* Ag₄Cd₂SiGeSe₄Te₄ (C2): DFT-HSE06 mean bond length between the Cd site and its 4 nearest neighbours 2.749 Å
* PdPt₂ (C2/m): DFT-r2SCAN mean bond length between the Pt site and its 12 nearest neighbours 2.779 Å
* CrV₂WN₄ (P-6m2), [0001] axis strained uniaxially by +1.5%: DFT-r2SCAN a 2.767 Å, lattice constant c 10.83 Å, ρ 9.104 g/cc, mean nearest-neighbour distance 2.083 Å, distance from vanadium to the closest atom in its first coordination shell 2.057 Å, distance from vanadium to the furthest atom in its first coordination sphere 2.116 Å
* Cd₃FeGe₂O₈ (Pmc2₁): PBE+U formation energy -1.77 eV atom⁻¹
* GaAl₂As₃ (P3m1): DFT-PBEsol me* 0.08 m_e
* ZrS₃ (P2₁/m), [001] axis strained uniaxially by -0.75%: r²SCAN+D3(BJ) directional harmonic mean hole mass ⟨1/mh*⟩⁻¹ 0.709 m_e, energy relative to the unstrained structure 0.214 meV atom⁻¹, σ_uniaxial (tensile > 0) -0.360 GPa; vs lab value: unstrained ZrS3 (P21/m): hole mass 0.49 m_e (along a, nano-ARPES)
* LiLuNiSn (F-43m): DFT-HSE06 computed Eg^dir 1.071 eV, directional harmonic mean hole mass ⟨1/mh*⟩⁻¹ 0.213 m_e
* WPS₅ (C2/c): DFT-PBEsol average volume per atom 20.8 Å³ per atom